First-principles data

C15 ZrCr2 [Fd-3m], (111) plane strained biaxially by +3% / PET-OMAD-S (machine-learned potential) / average volume per atom: 14.9 Å3/atom; vs experiment: unstrained ZrCr2 (Fd-3m): volume = 15.65 Å³/atom (diffraction)
triclinic C14H12N2O4 [P-1] / HSE06+D3(BJ) (remark: doubtful) / hole effective mass (harmonic mean over directions): 3.520 m0
YMoN3 [Ama2] / BEEF-vdW / hole effective mass (harmonic mean over directions): 0.827 m0 / median energy of optical excitations: 4.601 eV
hexagonal SrIr2In9 [P6/mmm], (11-20) plane strained biaxially by -1.2% / MACE-MPA-0 (machine-learned potential) / average volume per atom: 24.7 Å3/atom